First-principles data

LiMn2O3(OH)3 in Cm; DFT (r2SCAN); energy change from FM to the most stable non-FM ordering: -6.7 meV per magnetic atom
Ag3PO4 in P63mc; DFT (r2SCAN); ρ: 6.25 g/cm3; energy of cohesion: 4.14 eV/atom; vs experiment: Ag3PO4 (cubic, P-43n): density = 6.37 g/cm³ (298 K)
YbNi4As2 in P4_2/mnm; DFT (r2SCAN); V/N: 13.7 Å^3/atom
CoRuSi2 in P2_1; DFT (r2SCAN) (remark: the magnetic order is undecided); maximum local moment m_max: 1.05 μ_B; magnetisation μ_0M: 0.00 T; energy change from FM to the most stable non-FM ordering: -1 meV per magnetic atom
TiSnS3 in Pnma; r²SCAN+rVV10; decomposition energy ΔE_d (compound minus competing phases): 32 meV per atom
Cs2MoICl5 in C2/m; r²SCAN+U+rVV10; magnetic moment per atom: 0.00 μB/atom
TaNbO2N2 in P21; r²SCANh; formation energy: -2.10 eV/atom
Li3NbO4 in P2/c, compare: structure; RPBE; GGA-RPBE atomic volume: 9.93 Å^3/atom; RPBE formation energy: -2.284 eV/atom; vs experiment: Li3NbO4 (C2/m): volume = 9.39 Å³/atom (20 K, diffraction)
SrPuO4 in C2/m; DFT (r2SCAN) (remark: the magnetic order is undecided); magnetic moment per atom: 0.33 μB/atom
Mn3Fe3GeP2 in P-6; DFT (r2SCAN); formation energy: -0.43 eV/atom
Fe2OF4·4H2O in C2/m; r²SCAN+U+rVV10; decomposition energy ΔE_d (compound minus competing phases): 26 meV per atom
CrVTe2I in Pnma; DFT (r2SCAN); V/N: 28.1 Å^3/atom
CrF2 in P42/mnm; r²SCAN+U; maximum local moment m_max: 3.16 μ_B; magnetisation μ_0M: 1.12 T; energy change from FM to the most stable non-FM ordering: 2.9 meV per magnetic atom; vs experiment: CrF2 (distorted rutile, P21/c): ordered moment = 3.96 μB (for Cr)
Gd2NF3 in Pmn2_1; a learned potential, on a structure that the potential relaxed and DFT didn't; equilibrium volume V_0 from ML force field relaxation only (no DFT relaxation): 12.70 Å^3/atom; energy of formation ΔE_f from a machine-learned interatomic potential at the geometry optimized with that potential rather than DFT: -3.404 eV/atom; MLIP energy above competing phases (MLIP-relaxed structure, no DFT relaxation): 121 meV per atom
Sr2FeO3Cl in P4/nmm; DFT-PBE; maximum local moment m_max: 3.35 μ_B; magnetisation μ_0M: 0.00 T; energy change from FM to the most stable non-FM ordering: -245 meV per magnetic atom; vs experiment: ordered moment = 3.93 μB (for Fe, at 4 K, by neutron diffraction, on a powder)
VI2 in Pnma; DFT (r2SCAN); ρ: 5.17 g/cm3; decomposition energy ΔE_d (compound minus competing phases): 43 meV per atom; energy of cohesion: 3.22 eV/atom; vs experiment: VI2 (P-3m1): density = 5.26 g/cm³, cohesive energy = 3.4 eV per atom (heats of formation)
Tl4CrMoCl8 in P4mm; r²SCAN+U+rVV10; V/N: 28.5 Å^3/atom
BaVO2N in P4mm; r²SCAN+rVV10; ρ: 5.87 g/cm3; energy of cohesion: 5.92 eV/atom
Ba3SrTa2O9 in P-3m1; hybrid DFT (HSE06); magnetic moment per atom: 0.00 μB/atom
LiAlF4 in Cccm; DD-r²SCANH; computed band-gap energy: 14.52 eV
Au2ZnAl in P-3m1; DFT-PBE; magnetic moment per atom: 0.00 μB/atom
MgB2C4 in Cmcm; DFT (r2SCAN); formation energy: 0.34 eV/atom
CsCrCl3 in I4/mcm; DFT (r2SCAN); formation energy: -1.81 eV/atom
Fe3MoO6 in R3; DFT (r2SCAN); V/N: 10.4 Å^3/atom